RuSe₂ (space group P2₁/m, monoclinic) by r2SCAN meta-GGA → density 6.68 g/cm³, energy above competing phases 110 meV/atom, cohesive energy 4.20 eV/atom; vs experiment: RuSe2 (Pa-3): cohesive energy 4.59 eV per atom (heats of formation); RuSe2 (pyrite, Pa-3): density 8.25 g/cm³
NaVBr₃ (space group R3c, rhombohedral) by r²SCAN+U+rVV10 → calculated band gap 2.56 eV
PuPtPb (space group F-43m, cubic) by r2SCAN meta-GGA → largest atomic moment 4.79 μB, magnetisation 0.00 T, size of the spin polarisation at Fermi level 0.0 %, lead of parallel spins over the best other order -65 meV per magnetic atom
Hf2Ni2Hg (space group Cmmm) by r2SCAN meta-GGA → shear modulus 52 GPa, Young's modulus 137 GPa
CsNi₂F₆ (space group Fd-3m, cubic) by r²SCAN+U → density 4.62 g/cm³, energy above competing phases 0 meV/atom, states at Fermi level 0.16 per eV per atom
Cu₂NiSnS₄ (space group I-4, tetragonal) by GGA-PBE → formation energy -0.32 eV per atom
LuFeO3 (space group R3c) by r²SCAN+U → formation energy -2.80 eV per atom
LuZr2O5F (space group Imm2) by r²SCANh → calculated band gap 5.28 eV
V₂Pt (space group P6₃/mmc, hexagonal) by GGA-PBE → largest atomic moment 1.12 μB, magnetisation 0.00 T, size of the spin polarisation at Fermi level 0.0 %, lead of parallel spins over the best other order -46 meV per magnetic atom
RbRh₄As₄ (space group I4/m, tetragonal) by r²SCAN+rVV10 → density 7.05 g/cm³, cohesive energy 4.47 eV/atom, states at Fermi level 0.557 per eV per atom
cubic BaZrO₃ (space group Pm-3m, cubic) by G0W0 with the Bethe-Salpeter equation (from r²SCAN) (remark: estimated for the indirect exciton, with the direct one at 5.14 eV) → calculated optical gap by G0W0 and the Bethe-Salpeter equation 4.83 eV; vs experiment: band gap 4.74 eV (cubic perovskite, UV-visible transmittance)
HfTiH₆ (space group Pmna, orthorhombic) by r2SCAN meta-GGA → volume 6.3 Å³ per atom
NiPuCl₆ (space group R-3, rhombohedral) by r²SCAN+U → density 4.30 g/cm³
NiRh (space group P-6m2, hexagonal) by r2SCAN meta-GGA → density 10.73 g/cm³, cohesive energy 5.00 eV/atom, states at Fermi level 1.156 per eV per atom
CaMgCu (space group Pnma, orthorhombic) by r2SCAN meta-GGA → top edge of the filled d states -2.78 eV
Co₂B₂O₅ (space group P-1, triclinic) by r²SCAN+U+rVV10 → largest atomic moment 2.61 μB, magnetisation 0.00 T, lead of parallel spins over the best other order -4 meV per magnetic atom
Os₂MnSi (space group Fm-3m, cubic) by GGA-PBE → magnetic moment 0.00 μB per atom
NaMn₂F₇ (space group C2/c, monoclinic) by r²SCAN+U → volume 14.5 Å³ per atom
Rb₂RuCl₄F₂ (space group C2/m, monoclinic) by r²SCAN+rVV10 → density 3.43 g/cm³, cohesive energy 3.63 eV/atom
trirutile Bi₂MgO₆ by r²SCANh → volume 12.5 Å³ per atom
InWO₄ (space group P-1, triclinic) by r2SCAN meta-GGA → bulk modulus 186 GPa
Lu₄In₂O₉ (space group C2/m, monoclinic) by HSE06 hybrid DFT → volume 13.0 Å³ per atom
HfTe₃ (space group P2₁/m, monoclinic) by rev-vdW-DF2 → formation energy -0.62 eV per atom
NaSbF₆ (space group Fm-3m, cubic) by r2SCAN meta-GGA → bulk modulus 25 GPa
BiOF (space group P4/nmm) by GGA-PBE → formation energy -1.65 eV per atom
NaLiFe₂Te₄ (space group I-42m, tetragonal) by r²SCAN+rVV10 → formation energy -0.37 eV per atom
CaLaFeO₄ (space group I4mm, tetragonal) by r²SCAN+U → formation energy -2.91 eV per atom
GaTaO₄ (space group Cmmm, orthorhombic) by r2SCAN meta-GGA → formation energy -2.66 eV per atom
CaAl2Si2-type BaMg₂As₂ (space group P-3m1, trigonal) by r2SCAN meta-GGA → density 4.13 g/cm³, energy above competing phases -123 meV/atom, cohesive energy 3.39 eV/atom
Lu₂MnO₂I₄ (space group P-4m2, tetragonal), transition: Néel by r²SCAN+rVV10 fit to orders, Monte Carlo → Néel temperature by the fit to orders 141 K
LiYBr₂Cl₂ (space group I-4, tetragonal) by r²SCANh → calculated least direct gap 5.16 eV, density 3.64 g/cm³
VIOF₆ (space group P-1, triclinic) by r²SCAN+D4 → volume 16.3 Å³ per atom